Simulation summary

When GaPd2La2As (space group P-6m2, hexagonal) is calculated with vdW-DF-cx, the electronic DOS in a window of about ±0.2 eV centered on the Fermi energy is 0.785 states/eV per atom.

We ran LDA on CrTi5Se6 (space group P-31m, trigonal) and found that its net spin moment is 0.1 μB per atom.

When CuZrHf4 (space group P4/mmm, tetragonal) is calculated with PBEsol (remark: without LO-TO splitting), the highest phonon wavenumber at q = 0 (without LO–TO splitting) is 155 cm^-1.

We ran HSE06 on W2TaHfSi2 (space group Fmm2, orthorhombic) (remark: without LO-TO splitting) and found that its highest phonon wavenumber at q = 0 (without LO–TO splitting) is 462 cm^-1.

When InGa5B2P8 (space group R3m) is calculated with r2SCAN+SOC, the V/N is 19 Å3/atom.

When indium orthoarsenate (InAsO4) (space group Cmmm, orthorhombic) is calculated with LDA, the V/N is 11 Å3/atom.

When MoW3S3Se5 (space group P3m1, trigonal) (+2% equibiaxial strain in (0001)) is calculated with rVV10, the lowest optical phonon frequency at Γ (imaginary shown as negative) is 15.03 cm^-1.

We ran r2SCAN on NiLaGe (space group I4_1md, tetragonal) and found that its electron-phonon resistivity at 300 K is 106 μΩ·cm.

We ran PBE0+SOC on Ga2Se2S (space group Cm, monoclinic) and found that its calculated lowest direct bandgap is 2.442 eV.

When AlBN2 (space group Cm, monoclinic) (-0.5% equibiaxial strain in (010)) is calculated with rev-vdW-DF2, the d_max from Al to its first coordination shell is 2.118 Å and the ε_⊥ (normal to the (010) plane) is 0.113 %.

When Ba3PdAs4 (space group Immm) is calculated with PET-OMAD-S (machine-learned potential), the V/N is 29 Å3/atom.

We ran r2SCAN+D3(BJ) on chalcopyrite cadmium germanium diphosphide (-2% equibiaxial strain in (110)) and found that its calculated lowest direct bandgap is 1.377 eV. In the lab, unstrained CdGeP2 (I-42d) shows a band gap of 1.8 eV.

When AuMg2Ba (space group Cmcm, orthorhombic) is calculated with vdW-DF3-opt2 (remark: doubtful), the electronic DOS in a window of about ±0.2 eV centered on the Fermi energy is 0.538 states/eV per atom.

When Zn5CaTe6 (space group P-31m, trigonal) is calculated with TM, the electronic DOS in a window of about ±0.4 eV centered on the Fermi energy is 0.325 states/eV per atom.

We ran HSE06 on PbSnBa2O6 (space group C2/m, monoclinic) and found that its calculated lowest direct bandgap is 1.401 eV.

When Ni5Mn (space group Cmmm, orthorhombic) (+2.25% [100]/[010] shear strain) is calculated with MACE-MPA-0 (machine-learned potential) (remark: without LO-TO splitting), the highest phonon wavenumber at q = 0 (without LO–TO splitting) is 251 cm^-1.

When ferroelectric lithium metaniobate (uniaxial strain ∥ [0001]: +1.2%) is calculated with LDA, the calculated lowest direct bandgap is 3.587 eV. Experiment gives unstrained LiNbO3 (R3c) a smallest direct gap of 4.12 eV (optical absorption).

We ran HISS on RuBa (space group P6_3/mmc, hexagonal) and found that its calculated E_g is 0.0 eV.

When AuPd (space group Cm, monoclinic) is calculated with EAM (force field), the V/N is 16 Å3/atom.

When Ni2B (space group P-62m) is calculated with PBEsol, the V/N is 9 Å3/atom. Measurements on Ni2B (I4/mcm) find a volume of 8.82 Å³/atom (diffraction).

When In5P2AsSb2 (space group R3m, rhombohedral) is calculated with MACE-MPA-0 (machine-learned potential), the VRH shear modulus G is 19.33 GPa, the modulus of elasticity (Hill average) is 51.31 GPa, the elastic tensor component C11 is 80.29 GPa, the elastic tensor component C12 is 35.70 GPa, the elastic tensor component C13 is 31.21 GPa and the elastic tensor component C33 is 89.33 GPa.

We ran r2SCAN+D3(BJ) on IrLaH6 (space group R-3m, rhombohedral) and found that its electron effective mass is 0.67 m_e.

We ran r2SCAN on In3Ru (space group P4_2/mnm, tetragonal) (+2.4% [001]/[110] shear strain) and found that its calculated E_g is 0.4 eV.

We ran r2SCAN on cubic antiperovskite Ca3GeO (space group Pm-3m, cubic) (under 8 GPa) and found that its lowest optical phonon frequency at Γ (imaginary shown as negative) is 131.5 cm^-1.

When B2AsSb (space group R3m) (+1.6% biaxial strain in the (0001) plane) is calculated with r2SCAN, the V/N is 16 Å3/atom.

We ran PBEsol on δ-rubidium triiodoplumbate and found that its ρ is 5.338 g/cc, its mean nearest-neighbour distance is 3.275 Å, its unit-cell edge length a is 10.29 Å, its b lattice parameter is 4.728 Å, its length of lattice vector c is 17.22 Å and its average distance from Rb to its 9 nearest neighbors is 3.849 Å. Measurements on it find a = 10.259, b = 4.768, c = 17.358 Å (orthorhombic NH4CdCl3 type (delta), 300 K, Pnma setting, neutron powder diffraction, on the paper's own axes).

When Ba2SH2 (space group P-3m1, trigonal) is calculated with MN15-L, the orientationally averaged effective hole mass (harmonic average) is 0.806 m_e.

When CdNaSb (space group P6_3/mmc, hexagonal) is calculated with PBEsol, the bulk modulus is 26 GPa.

When Zn4ScBa (space group Pmmm, orthorhombic) is calculated with r2SCAN (remark: without LO-TO splitting), the highest phonon wavenumber at q = 0 (without LO–TO splitting) is 220 cm^-1.

We ran PBEsol on MgZrN2 (space group I41/amd) and found that its V/N is 11 Å3/atom.

When CuGdO2 (space group P6_3/mmc, hexagonal) (-3% equibiaxial strain in (0001)) is calculated with PBEsol+SOC, the largest on-site spin moment is 6.715 μB and the maximum absolute m_orb over all atomic sites is 0.023 μB.

When silver aluminium diselenide (AgAlSe2) (space group R-3m, rhombohedral) is calculated with r2SCAN, the V/N is 23 Å3/atom. When AgAlSe2 (I-42d) is measured, the volume is 23.83 Å³/atom (diffraction).